With GFN1-xTB (tight binding), we obtain for zinc-blende InP (F-43m) (+3% biaxial strain in the (001) plane) an energy relative to the unstrained cell of 11.19 meV/atom and a mean in-plane stress, positive in tension of 2.239 GPa. Calculations on CaGaN (P4/nmm) with LAK yield a density of states within about 0.2 eV of the Fermi level of 0.138 states/eV per atom. Calculations on MgCdS2 (P3m1) (+4.5% uniaxial strain along [11-20], other dimensions held) with HSE06@PBE yield a computed band gap of 2.65 eV. Calculations on AlB$_{7}$P$_{8}$ (Pmm2) (pressurized to 1 GPa) with r2SCAN+D3(BJ) yield a computed smallest direct gap of 0.737 eV. With r²SCAN, we obtain for In$_{8}$P$_{7}$As (R3) (-1.2% uniaxial deformation along [0001]) an energy relative to the unstrained cell of 1.056 meV/atom and a uniaxial stress, positive in tension of -1.162 GPa. Calculations on MgMnO$_{2}$ (magnesium manganese oxide) (P3m1) with SevenNet-0 (machine-learned potential) yield a shear modulus (Hill average) of 33.28 GPa, a Young's modulus (Hill average) of 89.08 GPa, an elastic constant C11 of 146.1 GPa, an elastic constant C12 of 67.50 GPa, an elastic constant C13 of 57.99 GPa and an elastic constant C33 of 167.9 GPa. With r²SCAN, we obtain for Si$_{8}$CGe$_{7}$ (C2) a hole mass (harmonic mean over directions) of 0.222 m_e. With DFT-LDA, we obtain for Fe2P-type barium iodide (remark: doubtful: it includes the strain energy of another functional's geometry) an energy relative to the Pnma structure of -1.05 meV/atom. With GGA-PBEsol, we obtain for SrIn$_{2}$As$_{2}$ (strontium indium arsenide) (P6$_{3}$/mmc) (-2.4% uniaxial deformation along [11$\bar{2}$0]) a volume of 27.6 Å³ per atom. With rVV10, we obtain for Pb$_{2}$Ge$_{2}$Se$_{3}$Te$_{3}$ (Cm) (+3% biaxial strain in (001), no Poisson relaxation) a mean distance to the nearest neighbour of 2.841 Å, a shortest distance from Te to its first shell of neighbours of 2.783 Å and a longest distance from Te to its first shell of neighbours of 3.788 Å. With MACE-MPA-0 (machine-learned potential), we obtain for BaCaHg$_{2}$O$_{4}$ (barium calcium mercury oxide) (P4/mmm) (remark: without LO-TO splitting) a top optical phonon of 475 cm⁻¹. With SCAN, we obtain for a nanosheet of InGaSe$_{2}$ (indium gallium selenide) (uniaxial ΔL/L$_{0}$ = +1.6% along the in-plane direction orthogonal to a shortest lattice vector) a computed smallest direct gap of 1.677 eV. With GGA-PBE, we obtain for CaHoPd2 (Fm-3m) (-1.5% biaxial strain in the (001) plane) (remark: not the ground state; doubtful: it includes the strain energy of another functional's geometry) an energy relative to the unstrained cell of 10.87 meV/atom. With PBE0, we obtain for pyrochlore lutetium hafnate a computed smallest direct gap of 4.903 eV. With PBE0@PBE, we obtain for wurtzite AlAs (P63mc) a computed smallest direct gap of 3.118 eV. As measured, AlAs (zincblende, F-43m) has a smallest direct gap of 2.95 eV (300 K). With vdW-DF-cx, we obtain for GaS (R-3m) an energy of formation of -0.72 eV per atom. When GaS (P63/mmc) is measured, the formation enthalpy is -210 kJ/mol (298 K, thermochemical tables). With RPBE, we obtain for B2 MgAu (Pm$\bar{3}$m) a computed band gap of 0.00 eV. Calculations on aragonite calcium carbonate with DFT-LDA yield a mean electron mass of 1.01 electron masses. Calculations on LiCoOSe (R3m) (pressurized to 4.5 GPa) with r²SCAN (remark: doubtful) yield a hole mass (harmonic mean over directions) of 3.228 m_e. Calculations on Pt7FeNi8 (Fmmm) with revPBE yield a net moment of 0.68 μB per atom. Calculations on CsPbClI$_{2}$ (Pmmm) (pressurized to 3 GPa) with PET-OMAD-S (machine-learned potential) yield a volume of 36.7 Å³ per atom. With GGA-PBE, we obtain for Hf$_{2}$ZrTiO$_{8}$ (hafnium zirconium titanium oxide) (R3m) (pressurized to 4 GPa) a computed smallest direct gap of 2.045 eV. Calculations on HFeO2 (Pmn21) (+4.5% shear strain between [100] and [001]) with DFT-LDA yield a computed band gap of 0.00 eV. With GGA-PBE, we obtain for a nanosheet of In$_{2}$Ga$_{2}$S$_{3}$Te an electron affinity of 4.43 eV.